Simulation summary

1. La2YAlO6 (space group P3m1): SevenNet-l3i5 (machine-learned potential) mean atomic volume 14.0 Å³/atom
2. ruthenium diselenide (space group Pnnm): PBE incompressibility 129 GPa
3. Cl6 Mg2 Zn1 (space group C2/m), ε_biax = -1% in the (100) plane: PBE+D3(BJ) longest Mg–X distance (X = first-shell neighbor) 2.500 Å, lattice strain perpendicular to the (100) planes 0.558 %
4. Bi1 In1 O2 Te1 (space group I4mm): SevenNet-0 (machine-learned potential) mean atomic volume 19.6 Å³/atom
5. Al4As3Sb (space group R3m), at 4 GPa: PBE hole effective mass (harmonic mean over directions) 0.270 m_0
6. Al1 N3 Sc1 Y1 (space group C2/m), P = 6 GPa: SCAN electron effective mass m* 0.32 m_0
7. BiNbO4 (space group Cmmm): SevenNet-l3i5 (machine-learned potential) (remark: without LO-TO splitting) highest optical phonon frequency at Γ 708 cm⁻¹; vs measured: BiNbO4 (Pnna): highest zone-centre phonon = 894 cm⁻¹ (powder, Raman scattering at room temperature)
8. As3 Ga7 P4 (space group R3), ε_biax = +0.5% in the (0001) plane: PET-MAD-S 1.6 (machine-learned potential) E(ε) − E(0) 0.585 meV per atom, average of the two in-plane principal stresses (tension taken as positive) 0.842 GPa
9. Al1 Na1 O4 Si1 (space group P63): PBE (remark: doubtful: it includes the strain energy of another functional's geometry) ΔEf -2.68 eV/atom; vs measured: Al1 Na1 O4 Si1 (nepheline, P63): formation enthalpy = -2088 kJ/mol (298 K)
10. Ba1 C1 Co1 O2 (space group P4/mmm), at the lattice parameters of SrCoCO2: PBEsol electronic density of states near the Fermi level (within about 0.2 eV) 0.706 states/eV per atom, spin polarization near the Fermi level -39.91 %, largest local magnetic moment (spin contribution) 0.695 Bohr magnetons
11. In6Te2Se3S (space group Cm): PBE+D3(BJ) ΔEf -0.41 eV/atom
12. YSc2In2N5 (space group Cm), +2% biaxial strain in the (001) plane: r2SCAN+rVV10 electron effective mass m* 0.51 m_0
13. ordered AlP0.25As0.75 (space group Pmm2), at the lattice parameters of Ga4PAs3: PBEsol average nearest-neighbor distance 2.407 Å, ⟨d⟩ from the Al site to its 4 NNs 2.427 Å
14. AgTlTeO3 (space group Iba2), +3.38% shear strain between [100] and [010]: PBE electron effective mass m* 0.57 m_0
15. Al5 As6 Ga1 (space group Cm), under uniaxial strain of -2% in the [100] direction: PBE longest Ga–X distance (X = first-shell neighbor) 2.496 Å, avg. transverse strain εT 0.521 %
16. N2 Sc1 Y1 (space group P4/mmm): LDA ΔEf -2.11 eV/atom
17. ZrNbCN (space group P4mm), +1.5% biaxial strain in the (001) plane: PBE mean atomic volume 12.1 Å³/atom
18. ordered InSbS1.5TeSe0.5, 2D form, at the lattice parameters of Bi2Sb2S3Te2Se: GLLB-SC hole effective mass (harmonic mean over directions) 0.295 m_0
19. TiSiC2 (space group R3m): r²SCAN mean atomic volume 11.7 Å³/atom
20. Ge1 O6 Si2 (space group C2), under uniaxial strain of -1% in the [001] direction: HSE06@PBE calculated bandgap 6.48 eV
21. Fe2GeSi (space group P-6m2), +2% biaxial strain in the (0001) plane: PBEsol lattice strain perpendicular to the (0001) planes -1.268 %
22. ordered MoS1.5Se0.5 (space group P3m1): LDA calculated minimum vertical band gap 1.335 eV
23. NiZnTi2O6 (space group R3), -3% uniaxial strain along [1-100], other dimensions held: WC (remark: doubtful) hole effective mass (harmonic mean over directions) 2.071 m_0
24. Ca2NiReO6 (space group I4/m): PBE+U ΔEf -2.46 eV/atom
25. ordered Si0.375Ge0.625 (space group Pm), under biaxial strain of +2% in the (010) plane, other dimensions fixed: PBEsol average nearest-neighbor distance 2.433 Å, minimum first-shell distance around Si 2.392 Å, longest Si–X distance (X = first-shell neighbor) 2.470 Å
26. Co9 Pd5 (space group P3m1): PBEsol mean atomic volume 12.1 Å³/atom
27. Ga3 In3 S2 Se4 (space group Cm), under uniaxial strain of -3% in the [100] direction: rev-vdW-DF2 electron effective mass m* 0.08 m_0
28. P4 Sr3 (space group Fdd2), under uniaxial strain of +3% in the [001] direction: PET-OMAD-S (machine-learned potential) mean atomic volume 25.5 Å³/atom; vs measured: unstrained P4 Sr3 (Fdd2): volume = 25.90 Å³/atom (diffraction)
29. ordered Hf0.125Ti0.875Si0.875Ge0.125 (space group Pm): r²SCAN ΔEf -0.78 eV/atom
30. Li2VSe2 (space group P-4m2): r²SCAN calculated bandgap 0.00 eV
31. ordered SnS0.6Se1.4 (space group Cm), ε_biax = +1.6% in the (010) plane: r2SCAN+rVV10 (remark: doubtful: the k-points may have missed a band edge, or a crossing of bands) calculated bandgap 0.92 eV
32. Ag2 Ni1 O4 Si1 (space group Pc): r²SCAN largest local magnetic moment (spin contribution) 1.680 Bohr magnetons